[vdW-DF3-opt1] C24H12B2N4S4 (space group P-1), pressure: 1 GPa: average volume per atom = 11.0 Å^3/atom [expt.: C24H12B2N4S4 (P-1) at ambient pressure: volume = 12.53 Å³/atom (173 K, diffraction)]